Calculated properties

We ran r2SCAN+rVV10 on the Cl(S) defect (site 1 of 3) in lanthanum nickel indium sulfide La3NiInS7 (space group P6_3) (1 in 14) (remark: not the ground state) and found that its total magnetization of the cell is 3 μ_B.

We ran HSE on the (100) surface of Cu3InSe4 (space group I-42m) (5.6 Å film) and found that its IP is 5.35 eV.

We ran r2SCAN+D4 on a (100)-oriented surface of magnesium cadmium zinc selenide Mg2CdZn2Se5 (space group I-4m2) (8.2 Å film) and found that its E_surf is 0.53 J m⁻².

We ran HSE on intermetallic Hf3PtCu2Zn3(10-10) (space group P-62m) (5.9 Å film) and found that its density of electronic states g(E) within roughly 0.2 eV on either side of the Fermi level is 0.756 states/eV per atom.

When the neutral V(W) defect (4-fold site) in tungsten carbide W4C3 (space group I4/mmm) (35-atom cell) is calculated with r2SCAN+SOC, the density of electronic states g(E) within roughly 0.4 eV on either side of the Fermi level is 0.388 states/eV per atom.

We ran GGA-PBEsol on the Ge(As) defect (next to 1 Cs, 3 K and 7 Rb) in cesium rubidium potassium arsenide CsRb3K2As2 (space group P3m1) (1 in 8) and found that its density of electronic states g(E) within roughly 0.4 eV on either side of the Fermi level is 0.594 states/eV per atom.

We ran GGA-PBEsol on intermetallic Cu10Al3ZnGa2 (space group Amm2) and found that its heat of formation is -0.15 eV atom⁻¹.

When the (110) surface of Co4CuAl5 (space group P4/mmm) (8.0 Å film) is calculated with r²SCAN, the density of electronic states g(E) within roughly 0.2 eV on either side of the Fermi level is 0.568 states/eV per atom.

We ran r²SCAN on the Nb(Cr) defect in intermetallic CrNi6Sn (space group P4/mmm) (1 in 4) and found that its density of electronic states g(E) within roughly 0.4 eV on either side of the Fermi level is 0.914 states/eV per atom, its spin polarization ratio near the Fermi energy is 31.45 %, its total magnetization of the cell is 7.441 μ_B and its largest atomic spin magnetic moment is 2.614 μ_B.

We ran MGGAC on I substituting for Se (site 2 of 3) in La3AgSnSe7 (space group P63) (1 in 14) (remark: doubtful) and found that its total magnetization of the cell is 1.002 μ_B.

We ran GGA-PBEsol on the neutral Pt(i) defect in scandium platinum germanide ScPtGe (space group Pnma) (24-atom cell, from the pure elements) and found that its E_f is 1.65 eV.

As measured, bulk AsP (alloy, Cmce) has a band gap of 0.23 eV (FTIR absorption). We ran HSE06+D3(BJ) on a sheet of AsP (space group R-3m) (2 layers) and found that its calculated minimum direct band gap is 2.403 eV.

When Rh substituting for Fe in AgFe2GaTe4 (space group I-42m) (1 in 8) is calculated with r²SCAN, the lattice parameter a is 6.166 Å, the unit-cell parameter c is 12.27 Å, the mean dopant–neighbour distance over the 4 closest atoms is 2.622 Å and the volumetric strain based on volume per atom is -0.432 %.

We ran HSE on the Zn(Ga) defect (next to 3 As and 1 Sb) in As2GaIn2Sb (space group P1) (1 in 6) and found that its substitutional energy is 0.56 eV.

When the magnesium rhodium aluminum silicide Mg3RhAl3Si2 (space group P-62m) is calculated with optB88-vdW, the calculated band gap is 0.00 eV.

When the barium strontium magnesium hydride BaSrMgH6 (space group P3m1) is calculated with PBE0, the median energy of optical transitions is 7.766 eV.

When a neutral Zr-on-Ta antisite (site 1 of 3) in ZrTaC2 (space group P3m1) (36-atom cell, from the pure elements) is calculated with GGA-PBEsol, the E_f is -0.53 eV.

When the Se(S) defect in CHfSZr (space group P-3m1) (1 in 8) is calculated with SG4 (remark: doubtful: it includes the strain energy of another functional's geometry), the substitutional energy is 0.75 eV.

We ran PET-OMAD-S (machine-learned potential) on a (11-20)-oriented surface of sodium lanthanum chloride Na3LaCl6 (space group R-3) (7.0 Å film) and found that its E_surf is 0.08 J m⁻².

We ran DSH on the neutral O(i) defect in cobalt yellow (CoK3N6O12) (44-atom cell) and found that its calculated largest spacing between adjacent energy levels near the Fermi level is 7.020 eV and its calculated electronic gap between occupied and empty levels is 7.020 eV.

We ran GGA-PBEsol on O5SbTa (space group Pmc2_1) and found that its mean bond length at the Sb site for 5-fold coordination is 1.956 Å.

When the Ag(Al) defect in rhombohedral AlBiO3 (space group R3c) (1 in 8) is calculated with BEEF-vdW, the total magnetization of the cell is 1.998 μ_B and the largest atomic spin magnetic moment is 0.725 μ_B.

When the neutral V(O) defect (site 3 of 3) in CO5Sc5 (space group C2/m) (33-atom cell, from the pure elements) is calculated with SevenNet-l3i5 (machine-learned potential), the E_f is 6.62 eV.

When intermetallic MgHfBi(100) (space group P4/nmm) (6.5 Å film) is calculated with LDA, the density of electronic states g(E) within roughly 0.2 eV on either side of the Fermi level is 0.749 states/eV per atom.

We ran r²SCAN on the Mn(V) defect (6-fold site) in intermetallic NbV2 (space group P6_3/mmc) (1 in 24) and found that its density of electronic states g(E) within roughly 0.4 eV on either side of the Fermi level is 0.906 states/eV per atom.

We ran rev-vdW-DF2 on intermetallic Ta6Nb5(100) (space group C2/m) (17.6 Å film) (remark: doubtful: it includes the strain energy of another functional's geometry) and found that its E_surf is 2.77 J m⁻².

We ran HSE on the neutral V(Nb) defect (5-fold site) in scandium aluminum niobium oxide ScAlNb2O8 (space group Cm) (36-atom cell) and found that its calculated electronic gap between occupied and empty levels is 2.205 eV, its total magnetization of the cell is 5 μ_B and its largest atomic spin magnetic moment is 1.451 μ_B.

We ran BEEF-vdW on the neutral V(Ni) defect in intermetallic Ru2NiCuAl2 (space group P4mm) (24-atom cell, from the pure elements) (remark: doubtful: it includes the strain energy of another functional's geometry) and found that its E_f is 1.12 eV.

When TiWCo3Al3 (space group P-4m2) is calculated with r2SCAN+rVV10, the density of electronic states g(E) within roughly 0.4 eV on either side of the Fermi level is 0.563 states/eV per atom, the spin polarization ratio near the Fermi energy is -26.80 % and the largest atomic spin magnetic moment is 1.829 μ_B.

We ran optPBE-vdW on intermetallic NiCu3Al3 (space group R3m) (remark: doubtful: it includes the strain energy of another functional's geometry) and found that its heat of formation is -0.17 eV atom⁻¹.

When the neutral Sn(Ca) defect (9-fold site) in calcium tin antimonide Ca5Sn2Sb (space group I4/mcm) (32-atom cell) is calculated with GGA-PBEsol, the density of electronic states g(E) within roughly 0.4 eV on either side of the Fermi level is 0.378 states/eV per atom.

When a thin film exposing the (001) face of GeO2 (about 10 Å thick, with Se for the outermost O) is calculated with r²SCAN, the IP is 6.75 eV.